Simulation summary

Crystal; Symmetry; Case; Theory; Remark; Result; experiment
In1 Sb1 Se2 Te1; R3m, rhombohedral; neutral Se antisite on the Sb site, 35-atom cell, chemical potentials of the pure elements; MACE-MPA-0+D3(BJ) (machine-learned potential); -; ΔE_f 1.13 eV; -
Rb3KH2F2; I4/mmm; -; r²SCAN; -; "a-axis length 5.703 Å; lattice constant c 11.38 Å"; -
Pd (palladium); Fm-3m, cubic; (001) surface, d_slab = 11.7 Å; DFT-LDA; -; DOS within ~0.2 eV of E_F 2.202 states/eV per atom; -
Co2 Hf1 Si2; I4/mmm, tetragonal; (100) surface, d_slab = 7.4 Å; GGA-PBEsol; -; WF 4.66 eV; -
Ge3 Si5; Pm, monoclinic; P replacing Si (site 1 of 5), substitution level 1/20; r²SCAN; -; substitution energy E_sub 0.52 eV; -
arsenopyrite iron sulfarsenide; -; -; PET-OMat-S (machine-learned potential); -; volume 14.5 Å3/atom; volume = 14.62 Å³/atom (diffraction)
D022 NbPd₃; -; -; GGA-PBE; -; "DOS within ~0.2 eV of E_F 0.471 states/eV per atom; mean Fermi speed 4.576 10⁵ m/s"; -
CdO; Fm-3m; -; PBE+D3; doubtful: it includes the strain energy of another functional's geometry; heat of formation -1.05 eV/atom; formation enthalpy = -62.2 kcal/mol (298 K)